Computed values

Formula; Space group; Case; Theory; Remark; Result; experiment
CaSnBi2O8; Cmm2; -; mBEEF; doubtful: it includes the strain energy of another functional's geometry; total energy with respect to the Cmmm-ordered phase 7.295 meV per atom; -
tetragonal Ru2CoNiAl4; P4mm; -; DFT-r2SCAN; doubtful: the cells may be in different spin or electronic states, so their differences needn't come from the stated change; cell length c 11.52 Å; -
X2 phase yttrium monosilicate; -; +0.5% isotropic strain within the (010) plane; CAM-B3LYP; -; calculated minimum direct band gap 9.660 eV; unstrained Y2SiO5 (C2/c): optical gap = 6.69 eV (8 K)
CsRb3P2Cl10; Pmm2; -; PET-MAD-S 1.6 (machine-learned potential); -; volume per atom 31.0 Å³/atom; -